Calculated properties

NbNiB (space group Cmcm), axes c < a < b
functional: r²SCAN
lattice parameter a: 3.276 Å
lattice constant b: 13.241 Å
lattice parameter c: 3.066 Å
measured: a = 3.268, b = 13.45, c = 3.115 Å (diffraction, on the paper's own axes)

Ir(CH3C(O)CC(CH3)O)(acac)2 adsorbed on Ir(111), acac: acetylacetonate
functional: rev-vdW-DF2
net adsorbate charge (Bader partitioning of the electron density): -0.84 e
work function change upon adsorption at one adsorbate per 1.61 nm²: -2.02 eV
harmonic ν_max of the adsorbate: 3094 cm^-1

wurtzite gallium mononitride, Mg–vacancy defect pair (Mg_Ga–V_N), charge +2, atom: Ga with 3 N at 1.87 Å, 2.3 Å from the defect
functional: PBEsol ΔSCF on r2SCAN geometries
remark: such values missed their lab check, which had only other elements
Ga 2p core-level binding energy shift from the defect-free crystal: 1.59 eV

amorphous In-Ga-Zn oxide (In:Ga:Zn = 3:2:1), In atom (bonded to 5 O; to 6 O without the defect; 2.44 Å from the defect) at an O vacancy (charge +2; the missing O was bonded to 2 In and 2 Ga; nearest metals In at 2.2 Å, Ga at 2.2 Å, Ga at 2.3 Å, In at 2.4 Å and In at 3.0 Å)
functional: r²SCAN
remark: such values missed their lab check, which had only other elements; a learned potential made the glass; includes a lasting rearrangement of the glass
QCC C_Q for In-115: 154 MHz
quadrupolar asymmetry: 0.52

Rh (space group Fm-3m), coherent twin boundary on (111)
functional: RPBE on r2SCAN geometries
remark: not checked against measurements
fault energy per unit area: 92.5 mJ/m²

O-deficient orthorhombic Pca2_1 Hf0.75Zr0.25O2 with uncompensated vacancies on 4.69% of the O sites, stress-free, one quasi-random Hf24Zr8O61 cell, uniform polarization reversal through the tetragonal structure
functional: r2SCAN+rVV10
remark: not checked against measurements
polarisation switching barrier: 66.2 meV per formula unit
E_reversed − E_initial (dopants fixed in place): 5.1 meV per formula unit
Ps along c (ΔP/2): 55.1 μC/cm²

wurtzite GaN co-doped with Sr (12.5% of cation sites) and Ge (12.5% of cation sites), stress-free, one quasi-random Ga36Sr6Ge6N48 cell
functional: HSE
remark: not checked against measurements
clamped static relative permittivity perpendicular to the c axis: 10.67
εzz (static, z ∥ c) at constant strain: 11.40

gas-phase dissociation BH2(SiMe3) → BH2 + SiMe3
functional: ωB97M-V//ωB97X-D3(BJ)
remark: not checked against measurements
bond dissociation energy (BDE) at 0 K: 3.79 eV

Si4O5N2 layer on the (001) surface of silicon, Si atom (bonded to 3 O at 1.60 to 1.63 Å and 1 Si at 2.33 Å; 0.7 Å into the Si from the interface) in a stack
functional: PBEsol ΔSCF on HSE06 geometries
remark: atoms' shifts narrowly missed their lab check; one small model of the interface; the frozen core made Si's shifts 12% too large in test molecules
core-level shift (CLS) of Si 2p from its mean binding energy at interior sites of the silicon layer: 1.78 eV
initial-state shift ΔEB of the Si 2p level relative to its mean in the interior of the silicon: 0.66 eV
final-state contribution to the Si 2p core-level shift relative to the mean line inside the silicon: 1.12 eV

coincidence interface of tetragonal MoSi2(110) with Ti-terminated TiN(111), matched at 4:9 surface cells, rotated by 0.1°, TiN strained by 0.9% and 0.6%
functional: r²SCAN
remark: an idealized interface
shortest Mo-N distance across the interface: 3.60 Å
shortest Mo-Ti distance across the interface: 2.52 Å
shortest Si-N distance across the interface: 3.49 Å
shortest Si-Ti distance across the interface: 2.47 Å

amorphous WO3 with 4.1 × 10¹⁴ OH/cm² (model of W native oxide), reaction O-H* + Ru(C6H6)(chd) → O-Ru(chd)(C6H6·H)* (Ru(C6H6)(chd) = (benzene)(1,3-cyclohexadiene)ruthenium), 1.46 nm² cell, gas at 10 Pa
functional: transition-state theory on HSE06-D3(BJ)//r2SCAN+rVV10
remark: r2SCAN+rVV10 missed its lab check on sticking probabilities; a lower path may exist; one patch of a glass that a learned potential made; with estimated vibrations
log10[k(250 °C)/s⁻¹] for the adsorbed precursor state reacting: 3.8

amorphous Ga-Zn mixed oxide with a molar Ga-to-Zn ratio of 1:1, H atom (of a hydroxyl; nearest O at 0.976 and 2.13 Å; its O has Ga at 1.90 Å (which has 3 O), Ga at 2.02 Å (5 O)) at an O vacancy holding two H (charge +2; as one H on metal and a hydroxyl; the missing O was bonded to 2 Ga and 2 Zn; nearest metals Ga at 1.8 Å, Zn at 2.6 Å, Zn at 2.9 Å, Ga at 3.0 Å and Zn at 3.1 Å)
functional: LAK on r2SCAN geometries
remark: such values missed their lab check, which had only other elements; a learned potential made the glass
C_Q(²H): 0.265 MHz
quadrupolar asymmetry: 0.11